{"formula": "CdVO3", "sg": "Cmcm", "case": "started as Cmcm", "xc": "DFT (LDA)", "heat of formation [eV/atom]": -2.00}
{"formula": "Fe3O4", "sg": "F-43m", "xc": "DFT-PBE", "crystal density [g/cc]": 5.072, "average nearest-neighbor distance ⟨d_NN⟩ [angstrom]": 1.956, "cell length a [angstrom]": 8.464, "average Fe-site bond length (first coordination sphere) [angstrom]": 2.032, "experimental value": "a = 8.394 Å (diffraction); Fe3O4 (Fd-3m): density = 5.18 g/cm³ (298 K)"}
{"formula": "Sn2CGe", "sg": "P3m1", "xc": "SevenNet-0 (machine-learned potential)", "remark": "doubtful: it relaxed to a cell whose proportions differ from the given one's by over 8%", "bulk modulus B [GPa]": 70}
{"formula": "rutile GeO2", "case": "-1% biaxial strain in the (001) plane", "xc": "DFT-PBEsol", "computed bandgap [eV]": 1.66, "experimental value": "unstrained GeO2 (rutile, P42/mnm): band gap = 4.68 eV"}
{"formula": "B2O3", "sg": "R-3c", "case": "+3% biaxial strain in the (0001) plane", "xc": "r²SCAN+rVV10", "cell length a [angstrom]": 4.490, "crystal density [g/cc]": 2.255, "average nearest-neighbor distance ⟨d_NN⟩ [angstrom]": 1.378, "min. B–1NN distance [angstrom]": 1.378, "d_max from B to its first coordination shell [angstrom]": 1.378, "ε_zz (z normal to the (0001) plane) [%]": 0.689, "experimental value": "unstrained B2O3 (amorphous, vitreous): density = 1.8766 g/cm³ (273 K)"}
{"formula": "In2Ga3AlAs6", "sg": "P1", "case": "-2.4% biaxial strain in the (001) plane", "xc": "DFT (r2SCAN)", "cell length a [angstrom]": 3.996, "unit-cell parameter b [angstrom]": 6.825, "unit cell dimension c [angstrom]": 10.59, "crystal density [g/cc]": 5.359, "average nearest-neighbor distance ⟨d_NN⟩ [angstrom]": 2.445, "min. Ga–1NN distance [angstrom]": 2.409}
{"formula": "Li2NbBiO6", "sg": "R3", "xc": "DFT-PBE", "m_h* (harmonic average over directions) [m_0]": 2.215}
{"formula": "Mn2SeTe", "sg": "P-6m2", "xc": "hybrid DFT (HSE06)", "net spin moment [μB/atom]": 0.00}